Calculated properties

K3BSe3(0001) [No. 176]; r²SCAN; surface energy per unit area: 0.18 J/m^2
ZnMg3Ca2P4 [No. 164]; r2SCANh; optical permittivity ε_opt: 7.26; wavenumber of the lowest optical phonon at the Γ point: 96 cm-1; maximum phonon frequency ω_max at Γ (with NAC): 402 cm-1
Mo2Ca2C3(3 1 -1) [No. 12]; GGA-PBEsol; surface energy per unit area: 1.34 J/m^2
ordered Cd0.8Zn0.2Te [No. 160]; r2SCAN+rVV10; LTC in the direction of easiest heat flow at 300 K from the phonon Boltzmann equation at the r2SCAN level: 3.79 W/(m K)
sillenite Bi12PbO20; HSE06; V/N: 16.6 Å³/atom; vs experiment: volume 16.52 Å³/atom (293 K, diffraction)
KVO3 (potassium vanadium trioxide) [No. 15]; r2SCAN+rVV10; total magnetic moment per atom: 0.00 μB per atom
BeGa2GeN4 [I-4]; HSE06; theoretical band gap: 3.95 eV
Sc3ZrN4 [Pm-3m]; r²SCAN; current spin polarisation (positive for majority spin): 0.00 %; smallest principal value of the plasma frequency tensor: 4.94 eV; highest Drude plasma frequency along any direction: 4.94 eV; ρλ: 18.2 10⁻¹⁶ Ω m²; ρλ figure of merit along the optimum axis: 18.2 10⁻¹⁶ Ω m²; product of bulk resistivity and mean free path along the least favourable axis: 18.2 10⁻¹⁶ Ω m²
Au3AsS3 [No. 161]; r2SCAN+rVV10; rigidity modulus: 13 GPa; E: 35 GPa
Hf6CN5 [No. 12]; r²SCAN; V/N: 11.8 Å³/atom
MgCuNaSiS4 [No. 7]; r²SCAN (remark: without LO-TO splitting); highest Γ-point phonon frequency: 540 cm-1
CdBi2Te4 [No. 166]; r2SCAN+rVV10; minimum optical vibrational frequency: 28 cm-1; maximum phonon frequency ω_max at Γ (with NAC): 146 cm-1